compound  symmetry  case  theory  remark  result  measured
ordered Sn0.5Ge0.25Si0.25  P-3m1  -  PBEsol  -  volume per atom 27.6 A^3/atom  -
ordered SnS0.2Te0.8  R-3m  -  r²SCAN  -  calculated band-gap energy 0.00 eV  -
CuIr4RuW2 (11-20)  P3m1  d_slab = 6.8 Å  r²SCAN  -  electron work function 4.56 eV  -
NbHf2Se2Te4  P3m1  neutral missing tellurium atom (site 4 of 4), 36-site supercell  r²SCAN+D3(BJ)+SOC  -  D(E) averaged from about 0.4 eV below to about 0.4 eV above EF 0.419 states/eV per atom  -
AgYbO2  R-3m  neutral native oxygen interstitial, 28-site supercell, all Δμ = 0 relative to the elemental phases  r²SCAN+D3(BJ)  doubtful: it includes the strain energy of another functional's geometry  formation enthalpy 0.56 eV  -
BiSnPt2  P-6m2  -  r²SCAN  -  volume per atom 21.6 A^3/atom  -
Co2Sc5As  Fmmm  germanium on the arsenic site, 1 of 4 replaced  r²SCAN  -  a-axis length 9.370 Å; lattice parameter b 9.366 Å; lattice parameter c 13.67 Å; average distance from the dopant site to its 8 nearest neighbors 2.889 Å; change in average atomic volume 1.171 %  -
ZnSr3N  Pm-3m  neutral missing nitrogen atom, 35-site supercell, all Δμ = 0 relative to the elemental phases  rev-vdW-DF2  doubtful: it includes the strain energy of another functional's geometry  formation enthalpy 1.44 eV  -
V2RhC  P63/mmc  neutral Rh-on-V antisite, 32-atom cell, from the pure elements  r²SCAN+SOC  doubtful: it includes the strain energy of another functional's geometry  formation enthalpy 1.70 eV  -
Sn2HfBa3O9  P-3m1  bismuth on the tin site, dopant: Bi, 16.7%  HSE06  -  calculated maximum gap around the Fermi energy 1.995 eV; calculated occupied-unoccupied gap 0.592 eV; net spin magnetisation per cell 1 Bohr magnetons; largest single-site spin moment (m_max) 0.236 Bohr magnetons  -
AlPt5  P-62m  neutral missing aluminum atom, 36-site supercell  HSE06  -  D(E) averaged from about 0.4 eV below to about 0.4 eV above EF 0.805 states/eV per atom  -
Ru5Y6Mg (001)  Immm  d_slab = 21.6 Å  r²SCAN+SOC  -  electron work function 3.47 eV  -
Ni3P  -  (001) surface slab, around 10 angstroms thick, outermost nickel swapped out for platinum  PBEsol  -  average nearest-neighbor distance ⟨dNN⟩ 2.223 Å; thickness between the outermost atoms 9.105 Å; nearest-neighbour separation between a substitutional atom and the host film 2.300 Å  -
TlMoO4  Cmmm  -  r²SCAN  -  a-axis length 6.868 Å; lattice parameter b 6.923 Å; lattice parameter c 3.249 Å; theoretical density 7.832 g/cc; average nearest-neighbor distance ⟨dNN⟩ 1.990 Å; average distance from Mo to its 6 nearest neighbors 1.984 Å  -
ordered Mg0.5Zn0.5S (010)  Pnma  d_slab = 7.3 Å  HISS  doubtful: it includes the strain energy of another functional's geometry  γ_surf 0.43 J m⁻²  -
Ir2CaO6 (10-11)  P-31m  d_slab = 9.9 Å  PBEsol  -  γ_surf 0.91 J m⁻²  -
Ta2Ba2O7 (110)  C2/m  d_slab = 6.2 Å  PBEsol  -  E_vac − E_CBM 2.16 eV  -
Mo4W2Ta  I4mm  -  EAM (force field)  -  volume per atom 16.0 A^3/atom  -
Nb6Mg3O11  P-3m1  chromium on the magnesium site (6-fold site), 1 of 6 replaced  r²SCAN  doubtful: the moment doesn't fit the electron count, so bands are partly filled on this k-mesh  net spin magnetisation per cell 2.437 Bohr magnetons; largest single-site spin moment (m_max) 2.523 Bohr magnetons  -
AlRu2Nb  Fm-3m  -  vdW-DF-cx  -  D(E) averaged from about 0.4 eV below to about 0.4 eV above EF 0.130 states/eV per atom  -
TiGeO4  Pmc21  N substituting for O (next to 2 Ge and 1 Ti), 1 in 16  PBEsol  -  a-axis length 3.654 Å; lattice parameter b 8.657 Å; lattice parameter c 5.130 Å; average distance from the dopant site to its 3 nearest neighbors 1.970 Å; change in average atomic volume 0.785 %  -
rhombohedral TiBaO3  -  -  r²SCAN  -  a-axis length 5.680 Å; lattice parameter c 6.993 Å  a = 5.657, c = 6.957 Å (diffraction)
Ga5InCu2P4S4  I-42m  -  PET-OMAD-S (machine-learned potential)  -  bulk modulus B0 78 GPa  -
Al3Cu2NiHfSc2 (010)  Amm2  d_slab = 12.0 Å  r²SCAN  -  D(E) averaged from about 0.2 eV below to about 0.2 eV above EF 0.596 states/eV per atom  -